DFT results

* orthorhombic Ta2CsS4 in Pmmn: r²SCAN atomic volume 24.6 Å³/atom
* orthorhombic Mg2BiLi3O6 in Fddd: DD-r²SCANH with spin-orbit coupling Eg^dir − Eg (DD-r2SCANH) 0.00 eV
* orthorhombic AlMg14CuO16 in Pmmm: derived from HSE06, and from the study of doping limits (r²SCAN, against HSE06's band edges) energy difference between the n-type and p-type doping limits -1.26 eV
* Cs2NaInCl6 in Fm-3m: derived from HSE06, and from the study of self-trapping (r²SCAN+rVV10, with the carrier's self-interaction removed) computed bandgap minus the depth of the self-trapped hole (STH) level 2.04 eV
* tetragonal CuLaSb2(112) slab in P4/nmm: GGA-PBEsol specific surface energy 0.91 J m-2
* triclinic GaPt4Ir2Th2 in P-1: r²SCAN E_f -0.96 eV per atom
* Ca24Mg7PtO32 in C2/m: PBE0 E_f -2.80 eV per atom
* orthorhombic AgBa2O3 in Cmcm: G0W0 with spin-orbit coupling computed VBM–CBM gap 2.47 eV
* triclinic AlPO4 in P-1: r²SCAN atomic volume 17.4 Å³/atom [measured: AlPO4 (P3221): volume 12.88 Å³/atom (298 K, diffraction)]
* orthorhombic CuY2LiSe4 in Pmc21: r²SCAN ε∞ (r2SCAN) 6.73
* hexagonal Al2SiB2 in P63cm: HSE computed smallest direct gap 1.05 eV
* TaNi2Be in P63/mmc, (11-21) surface, no spin: GGA-PBEsol work function Φ 4.63 eV